First-principles data

1. Cu2TeSe (space group P21): r2SCAN+rVV10 bulk modulus B 51 GPa
2. CsKP₃ (space group Fmmm): HSEsol ΔHf -0.49 eV atom⁻¹
3. 1T-PtSe₂: r2SCAN+D4 theoretical band gap 0.00 eV [experiment: PtSe2 (1T, P-3m1): band gap 0.62 eV (film, bilayer, scanning tunneling spectroscopy)]
4. Fe₃O₈Sr₃ (space group Cm): r²SCAN atomic volume 12.5 A^3/atom
5. HgReCl6 (space group C2): r2SCAN+rVV10 crystallographic density Dx 4.78 g/cm^3, decomposition energy (negative if stable) -16 meV per atom, atomisation energy per atom 2.97 eV atom⁻¹
6. Fe₂IrO₈Tc (space group C2): r²SCAN atomic volume 10.5 A^3/atom
7. CeNi4Sn (space group F-43m): r²SCAN atomic volume 14.6 A^3/atom
8. MnO₅V₄ (space group Cm): r2SCAN+U magnetization M 0.00 μB per atom
9. CoFeLu (space group P4₁22): r²SCAN magnetization M 1.09 μB per atom
10. LaPbSe₆Tl (space group I422): r²SCAN theoretical band gap 0.80 eV
11. Cr₂FeO₄ (space group Cmcm): r2SCAN+U atomic volume 9.6 A^3/atom [experiment: Cr2FeO4 (Fd-3m): volume 10.50 Å³/atom (diffraction)]
12. 2H-I₂Pb: r²SCAN crystallographic density Dx 5.64 g/cm^3, decomposition energy (negative if stable) -768 meV per atom, atomisation energy per atom 2.54 eV atom⁻¹ [experiment: density 6160 kg/m³, or 6.16 g/cm³ (hexagonal, 298 K), cohesive energy 2.02 eV per atom (heats of formation)]
13. LaSbSc (space group I4/mmm): PBE atomic volume 28.8 A^3/atom
14. As₂Au₃CsNa₂ (space group R3̄m): r2SCAN+rVV10 shear modulus G 14.5 GPa, elastic modulus 37.9 GPa
15. Ba₂H₂O₉Sn₃ (space group P1̄): r2SCAN+rVV10 bulk modulus B 134 GPa
16. CaO₄S (space group Cmcm): PBE magnetization M 0.00 μB per atom
17. Ba₃BiI₃ (space group Pm3̄m): PBE crystallographic density Dx 4.67 g/cm^3, decomposition energy (negative if stable) -39 meV per atom, atomisation energy per atom 3.29 eV atom⁻¹
18. AuF₆LiTl₂ (space group I4/mmm): HSE06 ΔHf -1.76 eV atom⁻¹
19. 2H-TaTe₂ (space group P6₃/mmc): r2SCAN+rVV10 crystallographic density Dx 8.76 g/cm^3, density of states at the Fermi energy 0.49 per eV per atom [experiment: TaTe2 (C2/m): density 9.4 g/cm³]
20. Ba₂CsI₆Tl (space group R3): PBE atomic volume 56.6 A^3/atom
21. CaIrO3 (space group Cmcm), no spin: r²SCAN theoretical band gap 0.00 eV [experiment: CaIrO3 (post-perovskite, Cmcm): band gap 0.34 eV (resistivity)]
22. CoLi₃Mn₂O₆ (space group C2): r2SCAN+U ΔHf -2.00 eV atom⁻¹
23. EuLaO₄Sc (space group I4mm): r²SCAN ΔHf -3.53 eV atom⁻¹
24. CoCsO₂ (space group C2/c): r2SCAN+U crystallographic density Dx 5.14 g/cm^3, decomposition energy (negative if stable) 31 meV per atom
25. CsRbAu2 (space group C2/c): r²SCAN atomic volume 37.9 A^3/atom
26. Ir2CuBe3 (space group P-3m1): r²SCAN theoretical band gap 0.00 eV
27. anti-K2NiF4-type Br₂K₄O: AFQMC on cohesion (with the RPA's size correction) AFQMC cohesive energy 2.94 eV atom⁻¹, relative correlation contribution to the cohesive energy 36 %
28. K₄O₄Th (space group C2/m): r²SCAN crystallographic density Dx 4.00 g/cm^3, decomposition energy (negative if stable) 25 meV per atom, atomisation energy per atom 4.54 eV atom⁻¹
29. GdRh6Zn3 (space group P6/mmm): r²SCAN magnetization M 0.54 μB per atom
30. Rb2SrP4O12 (space group I-4): r²SCAN magnetization M 0.00 μB per atom
31. Ba₄Bi₃KO (space group I4/mcm): HSE06 theoretical direct band gap 1.42 eV, crystallographic density Dx 5.92 g/cm^3, decomposition energy (negative if stable) -29 meV per atom
32. CCr₂ (space group Pnnm): PBE shear modulus G 151 GPa, elastic modulus 383 GPa